## MnCr2Te4 in P-1
HSEsol results
magnetic moment: 0.0 μB/atom

## CaNi4AsP2 in P4/mmm
r2SCAN results
resistivity from phonons at 300 K (in the basal plane): 20.62 μΩ cm
resistivity from phonons at 300 K (along c): 26.29 μΩ cm
electron-phonon coupling constant λ: 0.377
electrons' mean free path at 300 K: 5.305 nm

## ordered Ge0.5Si0.5O2 in I41md, ε_[110] = -2%, uniaxial
r2SCAN results
remark: without LO-TO splitting
highest zone-center phonon: 924 cm-1

## ThOsH6 in R-3m
SCAN+rVV10 results
calculated smallest direct gap: 2.934 eV

## HfSn3S6Se2 in C2/m
AM05 results
remark: doubtful
hole mass (harmonic mean over directions): 0.768 m_e

## KNbO3 in P4mm, ε_[001] = -1%, uniaxial
HSE06 results
calculated smallest direct gap: 3.880 eV

## ordered PbZnSe1.5Te0.5 in Cm
PBEsol results
volume: 28 Å³/atom

## RuIr3 in Pmmm
PBEsol results
volume: 14 Å³/atom

## BaCa2Br6 in P-31m, ε_[0001] = +2.4%, uniaxial
r2SCAN results
energy relative to the unstrained cell: 0.847 meV/atom
uniaxial stress, positive in tension: 0.308 GPa

## Pt in Fm-3m, +3% uniaxial strain along [001]
r2SCAN results
density of states within about 0.2 eV of the Fermi level: 1.753 states/eV per atom
mean Fermi velocity: 4.304 10⁵ m/s
Drude plasma energy (mean over directions): 8.873 eV
Drude plasma energy (in the basal plane): 8.899 eV
Drude plasma energy (along c): 8.821 eV
resistivity times mean free path, ρλ (mean over directions): 3.677 10⁻¹⁶ Ω m²
expt.: unstrained Pt (Fm-3m): plasma energy 5.15 eV (Drude fit by eye to infrared optical constants), plasma energy 5.1 eV; unstrained Pt (fcc, Fm-3m): plasma energy 5.15 eV (optical)

## ordered Sn1.5Si1.5Pb in P3m1, +1% (10-10) biaxial strain
PBEsol+D3(BJ) results
remark: doubtful: the k-mesh, or the interpolation on it, may be too coarse
volume: 30 Å³/atom

## GaInNAs in Pmn21
PET-MAD-S 1.6 (machine-learned potential) results
volume: 19 Å³/atom

## CuAl3 in P21/m
r2SCAN results
volume: 15 Å³/atom

## AgBi2AsS2 in I-4m2, at 1 gigapascals
PBEsol results
volume: 26 Å³/atom

## Mg6Zn2N in Fm-3m
PBEsol results
volume: 17 Å³/atom

## ZnBi2ZrO6 in R3
PBEsol results
calculated smallest direct gap: 3.186 eV